monoclinic HfSi5N8 in #6
functional: PBE
direction-averaged hole mass mh (harmonic mean): 1.185 m₀

orthorhombic ordered In0.5Ga0.5Se0.25Te0.75 in #42
functional: PET-OMAD-S (machine-learned potential)
remark: without LO-TO splitting
highest Γ-point phonon frequency: 234 1/cm

rhombohedral ScYBiAlO6 in #146
functional: PBE
ρ: 6.072 g cm⁻³
average nearest-neighbor distance ⟨dNN⟩: 2.050 Å
lattice parameter a: 5.573 Å
lattice constant c: 14.21 Å
average Y-site bond length (6 nearest neighbors): 2.270 Å

monoclinic ordered Cd0.2Zn0.8S0.8Te0.1Se0.1 in #6, -0.75% axial strain in the [100] direction
functional: PBEsol
electron effective mass: 0.13 m₀

hexagonal NbW3Se8 in #187, under biaxial strain of +2% in the (0001) plane
functional: r²SCAN+rVV10
(0001) out-of-plane strain: -0.813 %

rhombohedral ordered Cd0.4Zn0.6Se0.4Te0.6 in #160, constrained to the Mg2Zn3Se2Te3 lattice
functional: PBE
average nearest-neighbor distance ⟨dNN⟩: 2.626 Å
average Cd-site bond length (4 nearest neighbors): 2.692 Å

rhombohedral CdFeC2O6 in #148, constrained to the CaCdC2O6 lattice
functional: HSE06
highest spin magnetic moment among all atomic sites: 3.737 Bohr magnetons

orthorhombic WMn in #65
functional: PET-OMat-S (machine-learned potential)
average volume per atom: 13.9 A^3/atom

monoclinic ordered Sn0.25Si0.75O2 in #10
functional: PET-OMAD-S (machine-learned potential)
average volume per atom: 8.9 A^3/atom

monoclinic Rb2Fe2Nb4O13 in #12
functional: r2SCAN
net magnetic moment μ: 0.38 μB per atom

2H-copper gallium oxide
functional: GW (G0W0 from PBEsol)
calculated bandgap: 2.27 eV
experiment: CuGaO2 (phase not stated): optical gap = 3.6 eV (direct absorption edge, at F and L points)

orthorhombic TaTi2VSi4 in #25, at 8 GPa
functional: PBEsol
calculated bandgap: 0.00 eV

corundum-type In2O3 in R-3c, -0.8% biaxial strain in the (0001) plane
functional: PBEsol
average volume per atom: 12.7 A^3/atom
experiment: unstrained In2O3 (R-3c): volume = 12.61 Å³/atom (diffraction)

B32 LiZn
functional: SevenNet-l3i5 (machine-learned potential)
average volume per atom: 14.7 A^3/atom
experiment: volume = 15.14 Å³/atom (diffraction)

wurtzite AlP in P63mc
functional: LAK
lowest optical-branch frequency at the BZ center (negative for an imaginary mode): 130.3 1/cm

cubic La3Al in #221
functional: PBEsol
remark: doubtful
mean Fermi velocity ⟨vF⟩: 3.136 10⁵ m/s